Calculated properties

| Crystal | Symmetry | System | observed | Functional | Remark | Calculated energy gap [eV] |
|---|---|---|---|---|---|---|
| HfTiTa2Si8 (hafnium titanium tantalum silicide) | P2 | - | - | r²SCAN | - | 0.00 |
| Cd4HgS4Te | Cm | -0.8% biaxial strain in the (001) plane | - | HSE | - | 0.97 |
| Ni2AuIn intermetallic | Fm-3m | - | - | HSE | - | 0.00 |
| Pd8Te | I4/mmm | +0.75% uniaxial strain along [110] | - | r²SCAN | - | 0.00 |
| Ca3Al3Ge2NbO14 | P321 | - | - | HSE | - | 5.46 |
| PbPdSe2O6 | C2/c | - | - | DD-RSH-CAM | - | 4.54 |
| NbSTe | Imma | - | - | AM05 | - | 0.00 |
| Hf2Ir3CuSi4 | P-4m2 | - | - | HSE | - | 0.00 |
| Zr3Nb3Ir2 intermetallic | Pmm2 | shear strain of +3.38% between the [100] and [001] directions | - | GGA-PBEsol | - | 0.00 |
| ordered Ti0.8Zr0.2Te2 | P-3m1 | - | - | LDA | - | 0.00 |
| ordered Hf0.125Ti0.875O2 | P1 | -1% [001] uniaxial strain | - | r²SCAN | - | 2.78 |
| 4H-SnS2 | P6_3mc | +2% [11-20] uniaxial strain, lateral dimensions fixed | unstrained SnS2 (4-layer polytype, P63mc): band gap 2.22 eV (optical absorption) | DD-r2SCANH | - | 2.38 |
| TaTi3Co12 | Immm | at 1.5 GPa | - | GGA-PBEsol | - | 0.00 |
| Ta3MoC4 (tantalum molybdenum carbide) | R-3m | - | - | vdW-DF-cx | - | 0.00 |
| Ba5SrLa2In8 intermetallic | I4/mmm | biaxially strained by -1% in the (100) plane | - | GGA-PBEsol | - | 0.00 |
| La3RhTe2 (lanthanum rhodium telluride) | I4/mmm | same cell size and shape as La3RhSe2 | - | HSEsol+SOC | - | 0.00 |
| Sn3S | P6322 | - | - | HISS+SOC | - | 0.00 |
| Sr2Zn4GeSi3 | P-4m2 | - | - | sX-LDA | - | 0.00 |
| Cs2NaYbF6 (cesium sodium ytterbium fluoride) | Fm-3m | - | - | GGA-PBEsol | doubtful: two programs disagree under PBEsol; 4f levels left out | 7.10 |
| ZrSnTe10 | Amm2 | - | - | r2SCAN+rVV10 | - | 0.00 |
| TaW2S4Se2 | P3m1 | - | - | HSE06+D3(BJ) | - | 0.00 |
| FePdS2 (iron palladium sulfide) | P-6m2 | -3% [0001] uniaxial strain | - | GGA-PBEsol | - | 0.00 |
| Ru2CoAgAl6 intermetallic | Amm2 | - | - | HISS | - | 0.00 |
| IrCo3Ag intermetallic | R3m | - | - | vdW-DF-cx | - | 0.00 |